First-principles data

Task: estimate the optB88-vdW result for tetragonal strontium zirconium trioxide (space group #140).
Answer: cell volume per atom 14.2 Å3/atom
As measured, SrZrO3 (Pnma) has a volume of 13.79 Å³/atom (diffraction).

Q: What does r²SCAN+SOC give for Sn$_4$C$_2$TeSe (space group #187) (pressure: 9 GPa)?
A: The cell volume per atom is 18.6 Å3/atom.

Q: What does DFT (PBEsol) give for FeCo$_2$B (space group #62) (biaxially strained by +1% in the (100) plane)?
A: The cell volume per atom is 9.2 Å3/atom.

Task: estimate the DFT (PBEsol) result for plumbic oxide (PbO$_2$) (space group #87).
Answer: cell volume per atom 17.8 Å3/atom
When PbO2 (P42/mnm) is measured, the volume is 13.88 Å³/atom (diffraction).

Task: estimate the DFT (PBEsol) result for TiSSe (space group #24).
Answer: theoretical min. direct gap 1.427 eV

Q: What does DFT (PBEsol) give for TaNb$_2$W$_4$Cu (space group #166)?
A: The elastic stiffness coefficient c$_{33}$ is 413.1 GPa, the elastic stiffness coefficient c$_{44}$ is 73.10 GPa, the Poisson's ratio from the Hill-averaged bulk and shear moduli is 0.340, the longitudinal wave velocity of the polycrystalline aggregate is 4.900 km/s, the polycrystalline transverse sound velocity is 2.414 km/s and the Debye temperature from elastic constants is 321.0 K.

Task: estimate the DFT (r2SCAN) result for RbAgSiF$_6$ (space group #149).
Answer: bulk modulus B 28 GPa

Q: What does MACE-MPA-0 (machine-learned potential) give for TiTaFeIr (space group #216)?
A: The formation enthalpy is -0.47 eV/atom.

Q: What does DFT (PBEsol) give for Mg$_2$AgAlS$_4$ (space group #39)?
A: The cell volume per atom is 21.7 Å3/atom.

Task: estimate the MACE-MPA-0 (machine-learned potential) result for ZnSnS$_3$ (space group #148).
Answer: bulk modulus B 29 GPa

Q: What does PET-MAD-S 1.6 (machine-learned potential) give for KAg$_2$PCl$_6$ (space group #146)?
A: The isotropic shear modulus μ (Hill approximation) is 1.75 GPa, the E$_{VRH}$ is 4.92 GPa, the elastic stiffness coefficient c$_{11}$ is 13.00 GPa, the elastic stiffness coefficient c$_{12}$ is 7.98 GPa, the elastic stiffness coefficient c$_{13}$ is 7.02 GPa and the elastic stiffness coefficient c$_{33}$ is 9.07 GPa.

Task: estimate the DFT (PBEsol) result for ordered Al$_{0.5}$Ga$_{0.5}$Br$_3$ (space group #225).
Answer: near-Fermi-level density of states (DOS, window half-width ≈ 0.2 eV) 0.468 states/eV per atom

Task: estimate the DFT (PBEsol) result for CaTlO$_3$ (space group #221).
Answer: Poisson's ratio from the Hill-averaged bulk and shear moduli 0.342, longitudinal wave velocity of the polycrystalline aggregate 5.117 km/s, polycrystalline transverse sound velocity 2.507 km/s and Debye temperature from elastic constants 343.1 K

Q: What does hybrid DFT (HSE06) give for NiPt$_3$Se$_4$ (space group #69) (in the unit cell of NiPt$_3$S$_4$)?
A: The theoretical band-gap energy is 0.92 eV.

Q: What does WC give for Fe$_2$Co (space group #164) (biaxially strained by -1.2% in the (0001) plane)?
A: The orbital contribution to the magnetic moment of the most magnetic element is 0.064 μ_B.

Task: estimate the MACE-MPA-0 (machine-learned potential) result for Cd$_4$S$_2$SeTe (space group #156).
Answer: cell volume per atom 29.9 Å3/atom